When cubic europium neodymium carbide EuNdC12 (#225) is calculated with PBE+U, the length of lattice vector a is 8.218 Å.
When rhombohedral RbO3Cl (#160) (constrained to the RbO3Br lattice) is calculated with GGA-PBE (remark: without LO-TO splitting), the highest phonon wavenumber at q = 0 (without LO–TO splitting) is 874 cm⁻¹.
When trigonal HgSiNAs (#156) is calculated with MACE-MPA-0 (machine-learned potential), the cell volume per atom is 19 Å3/atom.
When monoclinic titanium molybdenum silicide Ti3Mo3Si5 (#8) is calculated with GGA-PBE, the near-Fermi-level density of states (DOS, window half-width ≈ 0.4 eV) is 0.656 states/eV per atom.
When Ti2NbTaSi4 (Pmmm) (-0.8% biaxial strain in the (010) plane) is calculated with GGA-PBE, the strain energy E_s is 2.510 meV per atom and the average in-plane normal stress (+ tensile, − compressive) is -3.014 GPa.
We ran GGA-PBE on orthorhombic barium titanium oxide BaTiO3 (#38) and found that its total energy with respect to the R3m structure is 0.47 meV per atom.
We ran r²SCAN on hexagonal TaSTe (#187) and found that its near-Fermi-level density of states (DOS, window half-width ≈ 0.2 eV) is 1.101 states/eV per atom.
We ran GGA-PBEsol on tetragonal CuLaOSe (#129) (under biaxial strain of +1% in the (001) plane) (remark: without LO-TO splitting) and found that its highest phonon wavenumber at q = 0 (without LO–TO splitting) is 428 cm⁻¹.
We ran GGA-PBEsol on trigonal magnesium cadmium zinc selenide Mg2CdZn3Se6 (#156) (ε_biax = +1% in the (11-20) plane, all other strains zero) and found that its direction-averaged hole mass m_h (harmonic mean) is 0.376 mₑ, its strain energy E_s is 1.703 meV per atom and its average in-plane normal stress (+ tensile, − compressive) is 1.237 GPa.
When orthorhombic calcium manganese oxide Ca4Mn2O7 (#64) is calculated with PBE+U, the enthalpy of formation is -2.8 eV per atom.
When orthorhombic ordered W0.75Mo0.25Se2 (#25) (under biaxial strain of -1.5% in the (010) plane) is calculated with optB88-vdW, the theoretical direct band gap is 1.164 eV.
When tetragonal lead titanium niobium oxide Pb2TiNbO6 (#123) is calculated with SevenNet-0 (machine-learned potential) (remark: without LO-TO splitting), the highest phonon wavenumber at q = 0 (without LO–TO splitting) is 463 cm⁻¹.
When HfWO5 (Pmma) is calculated with GGA-PBEsol, the crystal density is 8.402 g/cm³, the average distance from each atom to its closest neighbor is 1.915 Å, the length of lattice vector a is 7.364 Å, the unit-cell edge length b is 3.822 Å, the c lattice constant is 6.211 Å and the average first-shell bond length around the Hf site is 2.124 Å.
When trigonal SnHfS2Se2 (#156) is calculated with SevenNet-l3i5+D3(BJ) (machine-learned potential), the lowest Γ-point phonon frequency excluding acoustic modes (imaginary reported as negative) is 20.02 cm⁻¹.
We ran AM05 on ThPtPb (P-62m) (remark: doubtful: it includes the strain energy of another functional's geometry) and found that its enthalpy of formation is -0.7 eV per atom.
We ran GGA-PBE on rhombohedral GeSiCSn (#160) and found that its near-Fermi-level density of states (DOS, window half-width ≈ 0.2 eV) is 0.231 states/eV per atom.
In the lab, NiF2 (P42/mnm) shows a band gap of 9.0 eV. We ran GGA-PBEsol on rutile NiF2 and found that its theoretical direct band gap is 1.160 eV.
We ran MACE-MPA-0 (machine-learned potential) on rhombohedral strontium zinc platinum oxide Sr3ZnPtO6 (#167) and found that its enthalpy of formation is -2.2 eV per atom.
Experimentally, InS (Pnnm) has a band gap of 1.9 eV (single crystal, 300 K, optical measurements). We ran LDA on monoclinic indium sulfide InS (#12) and found that its theoretical bandgap energy is 0.6 eV.
We ran PET-MAD-S 1.6 (machine-learned potential) on trigonal HfSi4C5 (#156) and found that its cell volume per atom is 11 Å3/atom.
We ran revPBE on cubic gadolinium aluminum boride Gd3AlB (#221) (constrained to the Gd3AlC lattice) and found that its net magnetization is 4.4 μB/atom.
We ran vdW-DF-C09 on rhombohedral BiSbTe3 (#160) (under biaxial strain of -2.25% in the (0001) plane) and found that its cell volume per atom is 33 Å3/atom.
We ran PET-MAD-S 1.6 (machine-learned potential) on tetragonal Sr6CN2S (#123) and found that its lowest Γ-point phonon frequency excluding acoustic modes (imaginary reported as negative) is -114.1 cm⁻¹.
We ran GGA-PBEsol on SnPb3SSe2Te (Pmm2) and found that its cell volume per atom is 28 Å3/atom.
We ran GFN1-xTB (tight binding) on rhombohedral ordered Ga0.75Al0.25P0.75As0.25 (#160) (under biaxial strain of +3% in the (0001) plane) and found that its strain energy E_s is 16.96 meV per atom and its average in-plane normal stress (+ tensile, − compressive) is 3.856 GPa.
When Fe9NiPd2 (P4/mmm) is calculated with EAM (force field) (remark: doubtful: it relaxed to a cell whose proportions differ from the given one's by over 8%), the elastic stiffness coefficient c44 is 107.5 GPa, the VRH Poisson's ratio is 0.327, the speed of sound (longitudinal, polycrystalline) is 5.468 km s⁻¹, the polycrystalline shear wave velocity is 2.773 km s⁻¹ and the Debye temperature from elastic constants is 402.9 K.
When Ba2FeTaO6 (P4/mmm) is calculated with GGA-PBE (remark: not the ground state), the near-Fermi-level density of states (DOS, window half-width ≈ 0.2 eV) is 0.229 states/eV per atom, the spin polarization near E_F is -59.05 % and the maximum spin magnetic moment on a single atom is 3.561 Bohr magnetons.
We ran MACE-MPA-0 (machine-learned potential) on LaGeAs (I-4m2) and found that its enthalpy of formation is -0.8 eV per atom.
We ran SCAN on monoclinic Au3Ag2In2Sn3 intermetallic (#6) and found that its near-Fermi-level density of states (DOS, window half-width ≈ 0.2 eV) is 0.382 states/eV per atom.
When BeSbSe3 (R-3) is calculated with PBE+D3(BJ), the enthalpy of formation is -0.1 eV per atom.
When NbP (I41md) (-3% biaxial strain in the (001) plane) is calculated with GGA-PBE, the lowest Γ-point phonon frequency excluding acoustic modes (imaginary reported as negative) is 181.6 cm⁻¹.
When WMoS2Se2 (P-6m2) (at 8 GPa) is calculated with PBE+D3(BJ), the lowest Γ-point phonon frequency excluding acoustic modes (imaginary reported as negative) is 52.09 cm⁻¹.